Simulation summary

Q: What does evGW0@PBEsol give for Bi<sub>2</sub>Si<sub>3</sub>O<sub>9</sub> (space group P6<sub>3</sub>/m, No. 176) (under 6 GPa pressure)?
A: The calculated E<sub>g</sub> is 5.55 eV.

Task: estimate the RS-DDH result for C<sub>2</sub>H<sub>6</sub>Cl<sub>5</sub>TaTe (space group Cmc2<sub>1</sub>, No. 36) (under 3 GPa pressure).
Answer: calculated E<sub>g</sub>^dir 3.253 eV

Task: estimate the WC result for K<sub>2</sub>CaHfSe<sub>4</sub> (space group P2/m, No. 10).
Answer: calculated E<sub>g</sub>^dir 0.877 eV

Task: estimate the G0W0+BSE result for Cs<sub>2</sub>LiNF<sub>6</sub> (space group Fm-3m, No. 225).
Answer: binding energy of the first direct exciton 2.426 eV, energy of the lowest optically active exciton 3.564 eV and n at 589 nm including e–h interaction 1.796

Q: What does DFT-r2SCAN give for manganese(II) telluride (MnTe) (space group P6<sub>3</sub>/mmc, No. 194) ((0001) in-plane biaxial strain of +2%, no out-of-plane cell relaxation)?
A: The maximum site-projected spin moment is 4.188 Bohr magnetons.
In experiments on unstrained MnTe (NiAs type, P63/mmc), the ordered moment is 5 μB (for Mn).

Task: estimate the DFT-HSE06 result for FeSn2 (space group Fddd).
Answer: volume 20.3 Å³ per atom
Experimentally, FeSn2 (I4/mcm) has a volume of 18.97 Å³/atom (diffraction).

Task: estimate the MACE-MPA-0 (machine-learned potential) result for ScO2 (space group P42/mnm).
Answer: volume 13.1 Å³ per atom

Q: What does rev-vdW-DF2 give for MgMn<sub>2</sub>C (space group R3m, No. 160)?
A: The electronic density of states near the Fermi level (within about 0.2 eV) is 0.666 states/eV per atom, the mean magnitude of the group velocity on the Fermi surface is 2.094 10⁵ m/s, the spin polarisation in the vicinity of the Fermi level is -24.26 % and the maximum site-projected spin moment is 2.164 Bohr magnetons.

Task: estimate the DFT-PBEsol result for AlCu<sub>6</sub> (space group C2/m, No. 12).
Answer: volume 11.7 Å³ per atom

Q: What does MACE-MPA-0 (machine-learned potential) give for Ti<sub>4</sub>Si<sub>2</sub>CN (space group P-3m1, No. 164)?
A: The bulk elastic modulus is 175 GPa.

Q: What does DD-r2SCANH give for ordered Ge<sub>1.5</sub>Si<sub>1.5</sub>N<sub>4</sub> (space group R3, No. 146) (under biaxial strain of +0.75% in the (0001) plane)?
A: The calculated E<sub>g</sub>^dir is 5.105 eV.

Task: estimate the DFT-r2SCAN result for Au<sub>2</sub>Cu (space group Cmcm, No. 63) (under biaxial strain of +1% in the (001) plane).
Answer: electronic density of states near the Fermi level (within about 0.2 eV) 0.268 states/eV per atom, E<sub>strain</sub> 1.129 meV atom⁻¹ and average in-plane normal stress (+ tensile, − compressive) 1.199 GPa

Q: What does WC give for LaMn2GeSi (space group I4mm) (no spin) (remark: doubtful: it includes the strain energy of another functional's geometry)?
A: The total energy relative to the ferromagnetically initialized calculation is 264.1 meV per Mn atom.

Task: estimate the sX-LDA result for Ba<sub>2</sub>CdBi<sub>2</sub> (space group Cmc2<sub>1</sub>, No. 36).
Answer: calculated E<sub>g</sub>^dir 0.190 eV

Task: estimate the TASK result for K2H4FeS2O10 (space group P-1).
Answer: maximum site-projected spin moment 3.746 Bohr magnetons

Q: What does mBEEF give for Na<sub>5</sub>AgAs<sub>2</sub>S<sub>8</sub> (space group Pm, No. 6) (+0.75% axial strain in the [010] direction)?
A: The calculated E<sub>g</sub>^dir is 2.203 eV.

Q: What does DFT-PBEsol give for Pt<sub>10</sub>CuNi (space group P2/m, No. 10)?
A: The ΔH<sub>f</sub> is 0.01 eV/atom.

Task: estimate the v2-sregTM result for In4GaScN6 (space group Pmm2).
Answer: electron effective mass m* 0.12 m_e

Task: estimate the DFT-r2SCAN result for Hf2TiPd4Bi4 (space group Pm).
Answer: mass per unit volume 11.37 g/cm^3, average nearest-neighbor distance 2.750 Å, unit-cell edge length a 7.415 Å, unit cell dimension b 4.426 Å, lattice parameter c 7.420 Å and ∠(a, c) of the conventional cell 91.56 deg

Task: estimate the SevenNet-0 (machine-learned potential) result for sulfur(IV) oxide (SO<sub>2</sub>) (space group P4<sub>2</sub>/mnm, No. 136) (remark: doubtful: it includes the strain energy of another functional's geometry).
Answer: ΔH<sub>f</sub> -0.04 eV/atom

Task: estimate the DFT-PBEsol result for Ni<sub>4</sub>In<sub>2</sub>SnSb (space group Pm, No. 6).
Answer: volume 15.8 Å³ per atom

Task: estimate the PET-OMat-S (machine-learned potential) result for CoNi<sub>5</sub> (space group P4/mmm, No. 123) (under biaxial strain of +1% in the (001) plane).
Answer: volume 10.9 Å³ per atom

Task: estimate the DFT-PBEsol result for Fr<sub>4</sub>AgBr<sub>3</sub> (space group Cmmm, No. 65).
Answer: electron effective mass m* 0.48 m_e

Task: estimate the DFT-r2SCAN result for ScHf<sub>4</sub>Tl<sub>5</sub> (space group P4/mmm, No. 123).
Answer: calculated E<sub>g</sub> 0.00 eV

Task: estimate the DFT-PBEsol result for Co<sub>2</sub>PtAl<sub>3</sub> (space group Cmmm, No. 65).
Answer: electronic density of states near the Fermi level (within about 0.2 eV) 0.390 states/eV per atom, shear modulus (VRH average) 100.1 GPa, Young's modulus (Voigt–Reuss–Hill average) 256.6 GPa, isotropic Poisson ratio (VRH) 0.282, polycrystalline longitudinal sound velocity 6.105 km s⁻¹ and v<sub>t</sub> (polycrystal) 3.366 km s⁻¹

Task: estimate the DFT-HSE06 result for Y2IrCu3 (space group R-3m) (on the lattice of Y2IrNi3).
Answer: calculated E<sub>g</sub> 0.00 eV

Task: estimate the EAM (force field) result for TiCoNi<sub>2</sub> (space group P4/mmm, No. 123).
Answer: volume 12.4 Å³ per atom

Q: What does DFT-r2SCAN give for Rh<sub>2</sub>CoAl<sub>4</sub> (space group P4/mmm, No. 123)?
A: The electronic density of states near the Fermi level (within about 0.2 eV) is 0.429 states/eV per atom, the shear modulus (VRH average) is 76.37 GPa, the Young's modulus (Voigt–Reuss–Hill average) is 199.2 GPa, the C11 is 295.8 GPa, the C12 is 88.07 GPa and the C13 is 121.2 GPa.

Task: estimate the r2SCAN+D3(BJ) result for C<sub>22</sub>H<sub>2</sub>F<sub>10</sub>O<sub>2</sub>S<sub>3</sub> (space group P-1, No. 2) (remark: doubtful).
Answer: hole effective mass m<sub>h</sub>* harmonically averaged over directions 5.393 m_e

Q: What does DFT (LDA) give for Rb2GeBr3Cl2I (space group P1) (remark: doubtful: it includes the strain energy of another functional's geometry)?
A: The ΔH<sub>f</sub> is -1.55 eV/atom.

Task: estimate the DFT-HSE06 result for ordered Sr<sub>3</sub>As<sub>1.5</sub>P<sub>0.5</sub> (space group Cm, No. 8).
Answer: calculated E<sub>g</sub> 1.15 eV

Task: estimate the DFT-r2SCAN result for BeHg<sub>2</sub>ZnTe<sub>4</sub> (space group R3m, No. 160).
Answer: hole effective mass m<sub>h</sub>* harmonically averaged over directions 0.122 m_e